Simulation summary

CoRu₃ [P6̄m2, #187] was studied in MACE-MPA-0 (machine-learned potential), where its average volume per atom equals 13.3 Å³/atom.
Within SevenNet-l3i5 (machine-learned potential), L12 Pt₃Zn is found to have an average volume per atom of 15.2 Å³/atom. Experiment gives it a volume of 14.75 Å³/atom (diffraction).
CaPt₅ [P6/mmm, #191] was studied in PET-OMat-S (machine-learned potential), where its average volume per atom equals 18.6 Å³/atom.
Within GGA-PBEsol, Ta₃MoO₆ [R3, #146] is found to have an average volume per atom of 11.1 Å³/atom.
Pb₂ZrTiO₆ [P4mm, #99] was studied in MACE-MPA-0 (machine-learned potential), where its average volume per atom equals 14.7 Å³/atom.
Within r²SCAN, SnSb [P6/mmm, #191] is found to have an average volume per atom of 28.1 Å³/atom. When SnSb (Fm-3m) is measured, the volume is 28.79 Å³/atom (diffraction).
Janus SnSSe [P3m1, #156] (at 1 GPa) was studied in PBE+D3(BJ), where its average volume per atom equals 23.3 Å³/atom.
Within GFN1-xTB (tight binding), NiSi2 [Fm-3m] is found to have an average volume per atom of 15.0 Å³/atom. When NiSi2 (Fm-3m) is measured, the volume is 13.17 Å³/atom (diffraction).
ST12 Ge was studied in GFN1-xTB (tight binding), where its average volume per atom equals 22.4 Å³/atom. Experimentally, it has a volume of 20.45 Å³/atom (diffraction).
TeMoO₆ [P4mm, #99] was studied in GGA-PBE (remark: doubtful), where its average volume per atom equals 14.0 Å³/atom.
Within PBE+D3, Al is found to have an average volume per atom of 16.0 Å³/atom. In the lab, it shows a volume of 16.41 Å³/atom (diffraction).
ordered Hf₀.₂₅Zr₀.₇₅C [Pm3̄m, #221] was studied in GGA-PBEsol, where its average volume per atom equals 12.6 Å³/atom.
BiIn₂GaO₆ [R3, #146] was studied in GGA-PBE, where its average volume per atom equals 13.1 Å³/atom.
Within r²SCAN, ZnTe (+1.2% biaxial strain in the (001) plane) is found to have an average volume per atom of 28.6 Å³/atom. In the lab, unstrained ZnTe (F-43m) shows a volume of 28.08 Å³/atom (diffraction).
ordered Hf₀.₅Ti₀.₅Ge [Pmma, #51] (+1.2% biaxial strain in the (001) plane) was studied in GGA-PBEsol, where its average volume per atom equals 17.0 Å³/atom.
Within GGA-PBEsol, In₂AlGaAs₄ [Pm, #6] (+1.5% uniaxial strain along [100]) is found to have an average volume per atom of 25.5 Å³/atom.
Within rigid-ion Morse (force field), Zr₂GeSiO₈ [C2/m, #12] is found to have an average volume per atom of 10.8 Å³/atom.
NaYSn₂O₆ [P4/mmm, #123] was studied in GGA-PBEsol, where its average volume per atom equals 12.9 Å³/atom.
Tm2Co7In16 [Cmmm] was studied in GGA-PBE, where its average volume per atom equals 20.2 Å³/atom.
Ru₄Pt₂NiAl₇ [P4mm, #99] (+1.2% uniaxial strain along [110]) was studied in r²SCAN, where its average volume per atom equals 13.4 Å³/atom.
ZrTiSi4 [F222] (-1.6% biaxial strain in the (010) plane) was studied in PET-OMat-S (machine-learned potential), where its average volume per atom equals 15.1 Å³/atom.
Within revPBE, WTiO₄ [Cmmm, #65] (-1.5% biaxial strain in the (001) plane) is found to have an average volume per atom of 11.1 Å³/atom.
Sb₂Te₃ [R3̄m, #166] (-1% biaxial strain in the (0001) plane) was studied in CHGNet 0.3.0+D3(BJ) (machine-learned potential), where its average volume per atom equals 31.5 Å³/atom. When unstrained Sb2Te3 (R-3m) is measured, the volume is 31.97 Å³/atom (302 K, diffraction).
Within SCAN, B2 RhIn is found to have an average volume per atom of 16.4 Å³/atom. In the lab, it shows a volume of 16.32 Å³/atom (diffraction).
Within MACE-MPA-0 (machine-learned potential), GaAlPSb [R3m] is found to have an average volume per atom of 24.8 Å³/atom.
TaNb5N6 [C2/m] (+1% biaxial strain in the (001) plane) was studied in GGA-PBEsol, where its average volume per atom equals 10.7 Å³/atom.
TiCr₃Al₂C₂ [P3m1, #156] was studied in MACE-MPA-0 (machine-learned potential), where its average volume per atom equals 11.7 Å³/atom.
TaVMoSi₆ [P2, #3] (+2.4% biaxial strain in the (001) plane) was studied in GGA-PBE, where its average volume per atom equals 14.3 Å³/atom.
Within r²SCAN, HfPtSi₂ [Pmn2₁, #31] is found to have an average volume per atom of 15.4 Å³/atom.
Within GGA-PBE, TiCoSi [Pnma, #62] (-1.5% uniaxial strain along [010]) is found to have an average volume per atom of 13.0 Å³/atom.
Within GGA-PBEsol, PbCdSeTe [Amm2, #38] (at 4 GPa) is found to have an average volume per atom of 26.5 Å³/atom.
Within GFN1-xTB (tight binding), Mo₃ReS₈ [Pmm2, #25] (remark: doubtful: it relaxed to a cell whose proportions differ from the given one's by over 8%) is found to have an average volume per atom of 17.7 Å³/atom.